Calculated properties

We ran r2SCAN+D3(BJ) on SrAg6F8 (R-3) (remark: doubtful) and found that its average ε∞ is 3.393 and its static refractive index n(0) averaged over directions is 1.842. When V₆InSb (vanadium indium antimonide) (Pm3̄) is calculated with r2SCAN+SOC, the average DOS within approximately ±0.2 eV of the Fermi level is 1.420 states/eV per atom. We ran OFR2 on CuAuTe₂ (copper gold telluride) (P3m1) and found that its mean atomic volume is 26 Å³ per atom. When NaAgS (P4/nmm) is calculated with GGA-PBEsol, the mean atomic volume is 19 Å³ per atom. We ran HSE on AlB₃P₂Sb₂ (Cmm2) (at 3 GPa) (remark: without LO-TO splitting) and found that its highest-frequency Γ mode without LO–TO splitting is 666 cm⁻¹. We ran LDA on Ti₃Zn₂Ge (titanium zinc germanide) (P4/mmm) and found that its mean atomic volume is 14 Å³ per atom. We ran rVV10 on hexagonal GaTe (P63/mmc) (+2.4% uniaxial strain along [1-100]) and found that its average DOS within approximately ±0.2 eV of the Fermi level is 0.030 states/eV per atom, its E_strained − E_unstrained is 3.201 meV atom⁻¹ and its tension-positive uniaxial stress is 1.337 GPa. When ScInPbI6 (P312) is calculated with GGA-PBEsol, the calculated bandgap is 1.8 eV. We ran r²SCAN on Zn5SeS3Te (Cm) and found that its ΔEf is -0.8 eV atom⁻¹. We ran r²SCAN on RhPt₂Ge₂ (rhodium platinum germanide) (P3̄m1) and found that its mean atomic volume is 17 Å³ per atom. We ran GGA-PBEsol on CsRbHgTe (F-43m) and found that its minimum optical phonon frequency ω_min at the Γ point (imaginary modes negative) is 31.32 cm⁻¹, its average ε∞ is 6.572, its energy at which optical absorption first reaches 10 per micrometre is 2.030 eV, its R(589 nm) is 39.44 %, its n(589 nm) is 4.195 and its n(193 nm) is 1.845. We ran GGA-PBEsol on Ta5Mo3 (P4/mmm) and found that its minimum optical phonon frequency ω_min at the Γ point (imaginary modes negative) is 38.14 cm⁻¹, its ab-plane electron-phonon resistivity at 300 K is 7.941 μΩ-cm, its ρph(300 K) along c is 12.98 μΩ-cm, its electron-phonon coupling constant λ is 0.566 and its electronic mean free path ℓ at 300 K is 8.750 nm. We ran PET-MAD-S 1.6 (machine-learned potential) on Fr₂AgAu₅S₄ (francium silver gold sulfide) (P1̄) (remark: doubtful: it relaxed to a cell whose proportions differ from the given one's by over 8%) and found that its bulk modulus is 11 GPa. When WN₂ (tungsten nitride) (P6̄m2) (+1.2% biaxial strain in the (10-10) plane) is calculated with r2SCAN+SOC, the E_strained − E_unstrained is 8.030 meV atom⁻¹ and the average in-plane stress (tensile positive) is 10.68 GPa. We ran HSE on CsIn₂Rb₃Te₄Tl₂ (Pm) (remark: without LO-TO splitting) and found that its highest-frequency Γ mode without LO–TO splitting is 124 cm⁻¹. When C₂GeSi₅ (Pmm2) (+3.6% uniaxial strain along [100]) is calculated with HISS (remark: doubtful), the calculated smallest valence-to-conduction band gap at the same k-point is 0.446 eV. When CsKLi₄Rb₂Te₄ (I4mm) (+1.5% biaxial strain in the (001) plane, other dimensions held) is calculated with GGA-PBEsol, the E_strained − E_unstrained is 1.965 meV atom⁻¹ and the average in-plane stress (tensile positive) is 0.645 GPa. We ran r2SCAN+rVV10 on Mo₃WO₁₂ (molybdenum tungsten oxide) (P4) and found that its ΔEf is -2.1 eV atom⁻¹. When ScPt₂Zn₃ intermetallic (P6/mmm) (+1% biaxial strain in the (0001) plane) is calculated with r²SCAN, the minimum optical phonon frequency ω_min at the Γ point (imaginary modes negative) is 48.74 cm⁻¹. We ran HSE on Rb₂NaLiSe₂ (rubidium sodium lithium selenide) (P4̄m2) and found that its calculated bandgap is 3.2 eV. We ran SCAN+rVV10 on S₃SeVW (P3m1) and found that its mean atomic volume is 18 Å³ per atom. We ran HSE06+BSE on CaV₂O₆ (calcium vanadium oxide) (C2/m) and found that its Eb (lowest direct exciton) is 1.923 eV and its energy of the lowest optically active exciton is 2.591 eV. We ran GGA-PBEsol on TaRu₅Si₄ (tantalum ruthenium silicide) (P4/mmm) (+0.75% biaxial strain in the (110) plane) (remark: doubtful) and found that its E_strained − E_unstrained is 1.938 meV atom⁻¹. When V₄GaGe (vanadium gallium germanide) (P4/mmm) (+2% biaxial strain in the (001) plane) is calculated with GGA-PBEsol (remark: without LO-TO splitting), the highest-frequency Γ mode without LO–TO splitting is 325 cm⁻¹. We ran HSE on galena (PbS) (Fm-3m) (+1% uniaxial strain along [110]) and found that its mean atomic volume is 27 Å³ per atom. When unstrained PbS (Fm-3m) is measured, the volume is 25.86 Å³/atom (120 K, diffraction). We ran GGA-PBEsol on SnS₂ (tin sulfide) (Pa3̄) and found that its mean atomic volume is 25 Å³ per atom. We ran GGA-PBEsol on Ga₂SSe₂ (Imm2) (remark: without LO-TO splitting) and found that its highest-frequency Γ mode without LO–TO splitting is 374 cm⁻¹. When SnSi₇ (tin silicide) (Amm2) (+1.5% uniaxial strain along [001]) is calculated with r²SCAN, the calculated bandgap is 0.3 eV. We ran GGA-PBEsol on Al₂AsPSe₆Te₂ (P1) and found that its mean atomic volume is 27 Å³ per atom. We ran CHGNet 0.3.0 (machine-learned potential) on CoNiCuSn₂ intermetallic (P3m1) (remark: without LO-TO splitting) and found that its highest-frequency Γ mode without LO–TO splitting is 211 cm⁻¹. We ran HSE06+D3(BJ) on Br₃Cu₂I₃Te (P1) (remark: doubtful: this method may have relaxed the cell to another structure than the given one) and found that its ΔEf is -0.5 eV atom⁻¹. When anti-CdI2-type OTi₂ (P3̄m1) (+3% shear strain between [11-20] and [1-100]) is calculated with GFN1-xTB (tight binding) (remark: without LO-TO splitting), the highest-frequency Γ mode without LO–TO splitting is 345 cm⁻¹.